Simulation summary

HSE06 predicts that tetragonal Cr7V in I4/mmm (under 2 GPa pressure) has a D(E) averaged from about 0.2 eV below to about 0.2 eV above EF of 0.426 states/eV per atom.

r²SCAN+D3(BJ) predicts that trigonal Ta2TiS2Se4 in P3m1 has an enthalpy of formation of -1.07 eV per atom.

HSE06 gives orthorhombic strontium stannate in Imma (+2.4% axial strain in the [010] direction) an atomic volume of 13.4 Å3/atom. Experiment gives unstrained SrSnO3 (Pnma) a volume of 13.07 Å³/atom (diffraction).

HISS predicts that InGaN2 in P-3m1 has an electron band mass of 0.17 mₑ.

B1WC predicts that BiSbSeTe2 in R3m has a computed energy band gap of 0.57 eV.

rSCAN predicts that tetragonal Fe2TeS6 in P42/mnm has a D(E) averaged from about 0.4 eV below to about 0.4 eV above EF of 0.441 states/eV per atom, an electron spin polarization in an energy window around EF of 10.84 % and a maximum local spin moment of 2.750 Bohr magnetons.

HSE06 predicts that rhombohedral Pb7S6Se in R-3 has a computed smallest direct gap of 0.898 eV.

HSE06 predicts that Rb2LaYO4 in P2/m has an atomic volume of 18.4 Å3/atom.